DFT results

## TiNiGe$_2$ (space group Pmn2$_1$, #31), (001) biaxial strain, ε = -2.25%
r²SCAN results
longest distance from Ni to its first shell of neighbours: 2.732 Å
strain normal to the (001) plane: 1.442 %

## MgZrO$_3$ (space group Cm, #8), (001) biaxial strain, ε = -1.2%
r²SCAN results
lattice constant a: 14.90 Å
lattice constant b: 3.172 Å
lattice constant c: 7.773 Å
density: 4.564 g/cm³
mean distance to the nearest neighbour: 2.014 Å
shortest distance from Zr to its first shell of neighbours: 1.984 Å

## WMo3O12 (space group Pm), +2% uniaxial strain along [100]
rVV10 results
lattice constant a: 3.985 Å
lattice constant b: 3.719 Å
lattice constant c: 14.03 Å
density: 5.301 g/cm³
mean distance to the nearest neighbour: 1.782 Å
shortest distance from O to its first shell of neighbours: 1.689 Å

## SrBi$_2$Te$_4$, atomically thin sheet
PBE results
theoretical smallest direct gap: 1.391 eV

## Mg4Se3Te (space group P3m1), +0.8% uniaxial strain along [1-100]
revPBE results
theoretical smallest direct gap: 1.850 eV

## TaTiSe$_2$Te$_2$ (space group P3m1, #156)
rev-vdW-DF2 results
density of states within about 0.2 eV of the Fermi level: 0.681 states/eV per atom

## BaPbAsBr (space group Pmm2, #25)
TPSS results
formation energy: -0.9 eV per atom

## zinc-blende AlAs (space group F$\bar{4}$3m, #216), (001) biaxial strain, ε = +0.75%
revPBE results
theoretical band gap: 1.4 eV
experimental value: unstrained AlAs (F-43m): band gap 2.16 eV (298 K)

## Ga$_2$AlAsSb$_2$ (space group P3m1, #156)
LDA results
theoretical band gap: 0.0 eV

## HfO$_2$ (space group P4$_2$/nmc, #137), (110) biaxial strain, ε = +2%
PBEsol results
remark: without LO-TO splitting
highest zone-center phonon: 662 cm⁻¹
experimental value: unstrained HfO2 (monoclinic, P21/c): highest zone-centre phonon 774 cm⁻¹ (highest Raman-active mode, Raman spectroscopy)

## WN (space group P63mc)
PBE results
lowest optical phonon at the zone centre (negative if imaginary): 84.91 cm⁻¹

## TaHfS3Te (space group P3m1), at 0.5 GPa
PBE+D3(BJ) results
density of states within about 0.2 eV of the Fermi level: 0.504 states/eV per atom

## V$_3$Mn$_3$Sn$_2$ (space group Pm, #6)
r²SCAN results
remark: doubtful
magnetic moment: 0.8 μB per atom

## stannite-type Cu$_2$ZnSnS$_4$
r²SCAN results
formation energy: -0.6 eV per atom
experimental value: Cu2ZnSnS4 (I-4): formation enthalpy -468 kJ/mol (at 298 K, by reaction calorimetry from simple sulphides)

## 1T-HfSe$_2$ (space group P$\bar{3}$m1, #164), (0001) biaxial strain, ε = +0.8%
PBE+D3(BJ) results
lowest optical phonon at the zone centre (negative if imaginary): 94.94 cm⁻¹

## wurtzite AlN (space group P6$_3$mc, #186)
HSE06@PBE results
theoretical band gap: 5.5 eV
experimental value: band gap 6.28 eV

## Cs2BiSbO4 (space group C2)
r²SCAN results
remark: doubtful: it includes the strain energy of another functional's geometry
formation energy: -1.6 eV per atom

## CsCl-type SiCo
PBEsol results
volume: 11 Å³ per atom

## MnFeCo (space group I4mm, #107)
LAK results
magnetic moment: 2.5 μB per atom

## Sn$_3$N$_4$ (space group P31c, #159)
PBEsol results
density: 5.789 g/cm³
mean distance to the nearest neighbour: 2.030 Å
lattice constant a: 9.105 Å
lattice constant c: 6.587 Å
mean distance from the Sn site to its 4 nearest neighbours: 2.041 Å
experimental value: Sn3N4 (γ, spinel, Fd-3m): density 7.42 g/cm³

## BiSc$_3$SeTe$_5$, atomically thin sheet
HSE03 results
theoretical smallest direct gap: 1.212 eV

## ZnO (space group F$\bar{4}$3m, #216), (111) biaxial strain, ε = -1.5%
LDA results
lowest optical phonon at the zone centre (negative if imaginary): 411.2 cm⁻¹

## diamond (C)
LDA results
theoretical smallest direct gap: 5.614 eV
experimental value: smallest direct gap 7.3 eV (diamond, Γ25'v to Γ15c)

## baddeleyite (ZrO$_2$)
LDA results
theoretical band gap: 3.6 eV
experimental value: band gap 5.5 eV

## Ga$_4$P$_2$AsSb (space group R3m, #160)
MACE-MPA-0 (machine-learned potential) results
remark: without LO-TO splitting
highest zone-center phonon: 350 cm⁻¹

## In$_4$AlP$_4$As (space group Imm2, #44)
PBE+D3(BJ) results
remark: doubtful: it includes the strain energy of another functional's geometry
formation energy: -0.3 eV per atom

## In$_2$O (space group Pn$\bar{3}$m, #224)
r²SCAN results
remark: without LO-TO splitting
highest zone-center phonon: 326 cm⁻¹

## CuAl$_5$ (space group Pmmn, #59), at p = 1.5 GPa
PBEsol results
density of states within about 0.4 eV of the Fermi level: 0.390 states/eV per atom

## hcp Al (space group P6$_3$/mmc, #194), (0001) biaxial strain, ε = -0.5%
rVV10 results
theoretical band gap: 0.0 eV
experimental value: unstrained Al (phase not stated): band gap 0 eV (a metal, no gap)

## WSiAs (space group P4/nmm, #129)
PET-OMAD-S (machine-learned potential) results
volume: 15 Å³ per atom

## Cd$_4$Zn$_4$S$_7$Se (space group P3m1, #156)
Stillinger-Weber (force field) results
lowest optical phonon at the zone centre (negative if imaginary): 31.60 cm⁻¹

## TiNiSi$_2$ (space group Pmn2$_1$, #31)
PBEsol results
formation energy: -0.6 eV per atom